{"compound": "Sr2ScPO2", "space_group": "I4/mmm", "method": "HSE06", "calculated smallest valence-to-conduction band separation at the same k-point [eV]": 0.21, "density [g/cm³]": 4.33}
{"compound": "CsAsO2", "space_group": "Pbcm, No. 57", "method": "r2SCAN", "calculated smallest valence-to-conduction band separation at the same k-point [eV]": 4.26}
{"compound": "LiBiOI2", "space_group": "P4/nmm, No. 129", "method": "HSE06", "calculated smallest valence-to-conduction band separation at the same k-point [eV]": 2.20}
{"compound": "ice XI (H2O)", "experimental value": "H2O (ice, P63/mmc): optical gap = 7.4 eV (ultraviolet absorption edge)", "method": "HSE06", "calculated smallest valence-to-conduction band separation at the same k-point [eV]": 7.56}
{"compound": "cubic perovskite TlCdF3", "method": "r2SCAN", "calculated smallest valence-to-conduction band separation at the same k-point [eV]": 4.71}
{"compound": "InBF4", "space_group": "F-43m, No. 216", "method": "HSE06", "calculated smallest valence-to-conduction band separation at the same k-point [eV]": 5.80, "density [g/cm³]": 3.10, "ΔE vs. competing phases [meV per atom]": 24}
{"compound": "CsNaTiO3", "space_group": "Cmcm, No. 63", "method": "HSE06", "calculated smallest valence-to-conduction band separation at the same k-point [eV]": 5.23}
{"compound": "spinel HgIn2S4", "experimental value": "smallest direct gap = 1.75 eV (optical reflection)", "method": "HSE06", "calculated smallest valence-to-conduction band separation at the same k-point [eV]": 1.70}